We ran DFT (r2SCAN) on In₆AlAs₂Bi₅ (Cm) (constrained to the In₆AlAs₂Sb₅ lattice) and found that its average nearest-neighbor distance ⟨d_NN⟩ is 2.700 Å and its ⟨d⟩ from the Bi site to its 4 NNs is 2.825 Å.

We ran rev-vdW-DF2 on 1T-PtSe2 (P-3m1) (+1% uniaxial strain along [11-20]) and found that its DOS near E_F (about ±0.2 eV) is 0.282 states/eV per atom, its mean carrier speed at the Fermi energy is 4.278 10⁵ m/s, its energy difference ΔE with respect to the unstrained lattice is 0.762 meV atom⁻¹ and its longitudinal stress in uniaxial tension (+) or compression (−) is 1.224 GPa.

When CdGeN2 (I-42d) is calculated with SCAN0, the theoretical band gap is 3.06 eV.

We ran TASK on lead mercury telluride (Pb₂Hg₃Te₅) (I4̄m2) and found that its hole effective mass m_h* harmonically averaged over directions is 0.578 m_0.

We ran DFT-PBEsol on neptunium cobalt silicide (NpCo₂Si₂) (I4/mmm) (remark: not the ground state) and found that its incompressibility is 167 GPa.

When the Hf-Pd-Sn compound HfPd₄Sn₃ (R3̄m) is calculated with LAK, the reflectance R at λ = 589 nm is 50.04 %, the RI at 589 nm is 3.507, the 589 nm extinction coefficient is 2.787, the RI at 193 nm is 1.250 and the 193 nm extinction coefficient is 2.173.

When Y2Si2O7 (P21/m) (+1% biaxial strain in the (001) plane) is calculated with PET-OMat-S+D3(BJ) (machine-learned potential), the volume per atom is 13.1 A^3/atom. When unstrained Y2Si2O7 (P21/m) is measured, the volume is 12.79 Å³/atom (diffraction).

When lead antimonide (PbSb) (R3m) is calculated with rVV10, the volume per atom is 38.3 A^3/atom.

We ran DFT (r2SCAN) on HfTi3Se8 (C2/m) (at 1.5 GPa) and found that its unit-cell edge length a is 11.45 Å, its lattice parameter b is 7.215 Å, its c lattice constant is 6.445 Å, its calculated density is 5.951 g/cc, its average nearest-neighbor distance ⟨d_NN⟩ is 2.515 Å and its distance from selenium to the closest atom in its first coordination shell is 2.505 Å.

We ran MACE-MPA-0 (machine-learned potential) on lead ruthenium bismuth oxide (Pb₂RuBiO₆) (Fm3̄m) and found that its enthalpy of formation is -1.07 eV per atom.

When C₁₆H₂₄F₄CuN₂ (C2) is calculated with DFT (LDA), the maximum atom-resolved spin moment is 0.657 μ_B.

When yttrium(III) selenide (P3̄m1) (shear strain of +2.25% between the [11̄00] and [0001] directions) is calculated with hybrid DFT (HSE06) (remark: doubtful), the electron effective mass m* is 0.37 m_0.

We ran r2SCAN+D4 on krypton difluoride (Fm3̄m) (at a pressure of 4 GPa) (remark: doubtful: a missing or small moment may come from starting with too little spin, or none) and found that its theoretical band gap is 0.00 eV.

When the W-Co-Al compound WCo₆Al₅ (Cmmm) (moments aligned ferromagnetically) is calculated with DFT-PBEsol, the total magnetic moment per atom is 0.26 μB/atom.

When lead niobium iridium oxide (Pb₂NbIrO₆) (Fm3̄m) (constrained to the Ba₂NbIrO₆ lattice) is calculated with DFT-PBEsol, the electron effective mass m* is 0.27 m_0.

When SnSb4Se7 (P-3m1) is calculated with rev-vdW-DF2, the incompressibility is 40 GPa.

We ran WC on the Ti-Co compound TiCo (Pm3̄m) ([111] axis strained by -3.6%, remaining dimensions unchanged) (remark: doubtful) and found that its total magnetic moment per atom is 0.32 μB/atom.

We ran PBEsol+SOC on the Hf-Mn-Co-Pt compound HfMnCoPt (Pmmm) and found that its DOS near E_F (about ±0.2 eV) is 0.635 states/eV per atom, its maximum atom-resolved spin moment is 3.075 μ_B and its maximum on-site orbital magnetic moment (absolute value) is 0.044 μ_B.

We ran M06-HF on Mg2C (Fm-3m) (-1% uniaxial strain along [111]) and found that its theoretical direct gap E_g,dir is 6.241 eV.

When ordered CuSbSe₀.₇₅S₀.₂₅Te (Pm) is calculated with r2SCAN+D3(BJ), the volume per atom is 25.1 A^3/atom.

When the Pt-Ag-Cu compound Pt₂AgCu₃ (P4/mmm) is calculated with PET-OMat-S (machine-learned potential), the incompressibility is 155 GPa.

We ran DFT (r2SCAN) on the Ag-Ni-Cu-Al compound Ag₂NiCu₂Al₅ (Cm) and found that its average Ag-site bond length (first coordination sphere) is 2.770 Å.

When Zr2Pt2S3Se5 (Pm) is calculated with rev-vdW-DF2, the enthalpy of formation is -0.93 eV per atom.

When zinc iridium hydride (ZnIrH₆) (R3̄) is calculated with SevenNet-l3i5 (machine-learned potential) (remark: doubtful: it relaxed to a cell whose proportions differ from the given one's by over 8%), the enthalpy of formation is 0.14 eV per atom.